compound, symmetry, system, functional, average volume per atom [Å³ per atom], measured
ZrNiAgAl, "P-3m1, no. 164", -, DFT (PBEsol), 16.2, -
Sc2AuAg, "P4/mmm, no. 123", -, OFR2, 19.2, -
BeCdO2, "Pmc21, no. 26", -, DFT (PBEsol), 10.6, -
Mg6CuAg, "I4/mmm, no. 139", -, PET-OMat-S (machine-learned potential), 19.8, -
KLi2P, "R-3m, no. 166", -, r2SCAN0, 21.7, -
SrCaSn4Se6, "C2/m, no. 12", -, DFT (PBEsol), 27.0, -
Sr4SbTe2Cl, "I4/mmm, no. 139", (100) plane strained biaxially by +2.4%, r2SCAN meta-GGA, 37.9, -
Ga3AlP3Sb, "R3m, no. 160", -, HSE06 hybrid DFT, 22.4, -
BaSrPt2Ga2Sn4, "Amm2, no. 38", -, HSE06 hybrid DFT, 24.7, -
AgCuIn, "I4mm, no. 107", -, HSEsol, 16.5, -
CsRb2SbF6, "R3, no. 146", -, PBEsol+D3, 20.4, -
SrPbSe2, "R-3m, no. 166", -, DFT (PBEsol), 29.2, -
LaAgMg4In, "P4/mmm, no. 123", -, PBEsol+D3(BJ), 23.0, -
LiCdSeCl, R3m, -, PET-OMAD-S (machine-learned potential), 25.4, -
fluorite-type PtSn2, "Fm-3m, no. 225", -, MACE-MPA-0 (machine-learned potential), 23.5, volume 22.19 Å³/atom (diffraction)
Hf3Rh6Zn2Ga, "Immm, no. 71", -, HSE06 hybrid DFT, 15.2, -